First-principles data

Q: What does WC+U give for NaFeO2 (C2/m)?
A: The largest single-site spin moment (m_max) is 4.164 Bohr magnetons.
In experiments on NaFeO2 (β, Pna21), the ordered moment is 4.2 μB (for Fe, 290 K).

Q: What does PBE0 give for AgFeC2O6 (R-3, #148) (-1% uniaxial strain along [0001]) (remark: not the ground state)?
A: The largest single-site spin moment (m_max) is 4.122 Bohr magnetons.

Task: estimate the HSEsol result for Mn2Sb2Te5 (P-3m1, #164) (+3% shear strain between [1-100] and [0001]).
Answer: largest single-site spin moment (m_max) 4.484 Bohr magnetons

Task: estimate the HSEsol result for manganese(II) oxide (I-4m2, #119).
Answer: largest single-site spin moment (m_max) 3.785 Bohr magnetons
Experiment gives MnO (Fm-3m) an ordered moment of 4.8 μB (for Mn).

Q: What does PBE give for KMnS2 (C2/c) (-0.8% uniaxial strain along [100])?
A: The largest single-site spin moment (m_max) is 1.713 Bohr magnetons, the E(ε) − E(0) is 0.167 meV atom⁻¹ and the applied uniaxial stress (σ > 0 for tension) is -0.207 GPa.

Task: estimate the PBEsol result for K2CuF4 (I4/mmm) (remark: not the ground state).
Answer: largest single-site spin moment (m_max) 0.385 Bohr magnetons

Q: What does r2SCAN give for iron(III) tantalate (P2/c, #13)?
A: The largest single-site spin moment (m_max) is 4.148 Bohr magnetons and the ΔE relative to P21/c is -40.49 meV atom⁻¹.
In experiments on FeTaO4 (P42/mnm), the ordered moment is 2.96 μB (for Fe, 77 K).

Q: What does PBE give for CdMnTe2 (Cm, #8) (+3% uniaxial strain along [100])?
A: The largest single-site spin moment (m_max) is 4.169 Bohr magnetons, the E(ε) − E(0) is 3.576 meV atom⁻¹ and the applied uniaxial stress (σ > 0 for tension) is 1.129 GPa.

Q: What does PW91+U give for NiO (R-3m) (+3% biaxial strain in the (0001) plane)?
A: The largest single-site spin moment (m_max) is 1.746 Bohr magnetons.
Measurements on unstrained NiO (rhombohedral, R-3m) find an ordered moment of 2 μB (for Ni, neutron diffraction).

Task: estimate the HSE06 result for Hf2TaTiO8 (Pmm2).
Answer: largest single-site spin moment (m_max) 0.668 Bohr magnetons

Task: estimate the PBEsol result for ScNiSb (F-43m) (on the lattice of LuNiSb).
Answer: largest single-site spin moment (m_max) 0.000 Bohr magnetons, isotropic Poisson ratio (VRH) 0.208, aggregate compressional wave velocity V_P 5.077 km/s, transverse wave speed c_T in a polycrystalline solid 3.083 km/s and θ_D^el 376.0 K

Q: What does HSE06 give for BaMnSb2 (I4/mmm) (+0.75% uniaxial strain along [110])?
A: The largest single-site spin moment (m_max) is 4.341 Bohr magnetons.
Experimentally, BaMnSb2 (I4/mmm) has an ordered moment of 3.95 μB (for Mn, at 4 K, by neutron diffraction, on a single crystal).

Q: What does PBE give for LaFeBi (Pnma, #62)?
A: The largest single-site spin moment (m_max) is 2.370 Bohr magnetons.

Q: What does PBE+rVV10L give for CdCl2-type CoCl2 (R-3m)?
A: The largest single-site spin moment (m_max) is 2.522 Bohr magnetons.
In experiments on it, the ordered moment is 3 μB (rhombohedral, for Co, neutron diffraction).

Q: What does PBE give for CoTi (Pm-3m, #221) (on the lattice of CoAl) (remark: doubtful)?
A: The largest single-site spin moment (m_max) is 0.488 Bohr magnetons.

Q: What does r2SCAN give for Li4Fe3O6 (P1, #1)?
A: The largest single-site spin moment (m_max) is 4.010 Bohr magnetons.